DFT results

| crystal | space group | system | method | remark | result | measured |
|---|---|---|---|---|---|---|
| triclinic disodium oxalate | #2 | gap: G0W0 | the Bethe-Salpeter equation (on r²SCAN's bands) | - | lowest singlet exciton binding energy from the Bethe–Salpeter equation 3.782 eV; E(first bright exciton) − E(S1) 2585 meV; E(first non-dark singlet) − E(S1) 152 meV; total oscillator strength of the lowest bright exciton 0.18 per nm³; first bright exciton's oscillator strength in its most strongly absorbed polarisation 0.5 per nm³; singlet–triplet energy gap ΔEST 446.8 meV | - |
| MgMnSi2O6 | P21/c | - | r²SCAN+U | the magnetic order is undecided | net magnetic moment μ 0.00 Bohr magnetons per atom | - |
| MgAgAu | P-3m1 | - | r2SCAN | - | K0 91 GPa | - |
| monoclinic As5Te7I | #8 | - | r²SCAN+D3 | - | net magnetic moment μ 0.00 Bohr magnetons per atom | - |
| CrO3 | C2/m | - | r²SCAN+rVV10 | - | E_form -1.62 eV per atom | CrO3 (Ama2): formation enthalpy = -578 kJ/mol (298 K) |
| Ac2BiO3Br3 | P21/m | - | r2SCAN | - | density 7.61 g/cm³; E_coh per atom 5.05 eV per atom | - |
| NiMnF4 | P21212 | - | r²SCAN+U | - | density 4.40 g/cm³; formation energy ΔEcp relative to the most competing phases 13 meV/atom | - |
| monoclinic Ac3Pt4Ge4 | #12 | - | PBEsol | - | net magnetic moment μ 0.00 Bohr magnetons per atom | - |
| rhombohedral Lu6O7S2 | #148 | - | r2SCAN | - | cell volume per atom 14.6 Å^3/atom | - |
| Ba2MgOsO6 | Fm-3m | - | r2SCAN | - | E_form -2.47 eV per atom | - |
| orthorhombic LaRhPb2 | #63 | - | PBE | - | calculated band-gap energy 0.00 eV | - |
| hexagonal BaIn2P2 | #194 | - | PBE | - | E_form -0.61 eV per atom | - |
| LiBPO4F | Cc | - | r2SCAN | - | E_form -2.58 eV per atom | - |
| hexagonal magnesium silicide | #180 | - | PBE | - | cell volume per atom 19.7 Å^3/atom | Mg2Si (Fm-3m): volume = 21.22 Å³/atom (diffraction) |
| cubic GdScAu2 | #225 | - | r2SCAN | - | maximum magnetic moment on an individual atom 7.12 μB; magnetization 0.00 T; magnitude of the spin polarisation P at the Fermi energy 0.0 %; energy gain of the FM state over the most stable alternative spin configuration -21 meV per magnetic atom | - |
| rhombohedral MnTcO3 | #148 | - | r²SCANh | - | net magnetic moment μ 0.40 Bohr magnetons per atom | - |
| orthorhombic YAcSeS2 | #36 | - | HSE06 | - | calculated smallest direct gap 2.13 eV | - |
| orthorhombic potassium chlorite | #63 | - | r2SCAN | - | E_form -0.77 eV per atom | - |
| monoclinic erbium(III) chloride | #12 | - | HSE06 | 4f levels left out | calculated smallest direct gap 6.10 eV | - |
| Li2Mg3Te4 | P-43m | - | HSEsol | - | calculated smallest direct gap 3.35 eV; density 3.70 g/cm³ | - |
| tetragonal cuprous bromide | #87 | - | rev-vdW-DF2 | - | E_form -0.16 eV per atom | CuBr (cubic, F-43m): formation enthalpy = -105 kJ/mol |
| hexagonal YbCuBi | #186 | - | PBE | - | cell volume per atom 23.8 Å^3/atom | - |
| cubic Cs2KSb | #216 | - | r²SCAN with spin-orbit coupling | - | r2SCAN spin splitting at the valence band maximum 3 meV; αR (VBM, r2SCAN) 0.14 eV Å; CB-edge spin splitting Δc from r2SCAN 0.000 meV; r2SCAN Rashba coefficient αR at the CBM 0.00 eV Å; r2SCAN VBM valley splitting 0.000 meV | - |
| rhombohedral NaCu3Te2 | #166 | - | r²SCAN+rVV10 | - | E_form -0.28 eV per atom | - |
| tetragonal Ti2SiO5 | #141 | gap: HSE06, wavelength: 589, thickness: 500 | an independent-particle absorption spectrum (r²SCAN, shifted to HSE06's gap) | - | calculated blueshift of the optical absorption onset from the electronic band gap 0.00 eV; spread in the absorption edge across light polarizations 0.00 eV; α(589 nm) 0.00 per μm; maximum theoretical power conversion efficiency (PCE) of a solar absorber layer 500 nm thick 15.0 %; optical constant n at 589 nm 2.57; birefringence at 589 nm 0.415 | - |
| fluorite CdF2 | Fm-3m | - | HSE06 | - | calculated smallest direct gap 5.75 eV; density 6.28 g/cm³ | smallest direct gap = 8.4 eV, density = 6.33 g/cm³ (298 K) |
| orthorhombic Cs2CuVS4 | #70 | - | PBE | - | cell volume per atom 30.6 Å^3/atom | - |
| Na2NiRuO6 | P21/c | - | r²SCAN+U | - | calculated band-gap energy 0.34 eV | - |
| delafossite AgTaN2 | #166 | - | HSE06 | - | calculated band-gap energy 1.79 eV | - |
| Sc3Rh2PtSn3 | P-62m | - | r2SCAN | - | density 8.66 g/cm³; E_coh per atom 5.21 eV per atom; density of states at the Fermi level 0.319 per eV per atom | - |
| hexagonal MnCoB | #189 | double counting: fixed, kelvin: 600 | PBEsol+DMFT at 600 K with a fixed double counting | - | magnetic-ion contribution to the states at the poorer edge of the DMFT gap (0 if there is no gap or a wide band sets it) 0.0 % | - |
| trigonal KSrTaO4 | #156 | - | HSE06 | - | calculated band-gap energy 5.33 eV | - |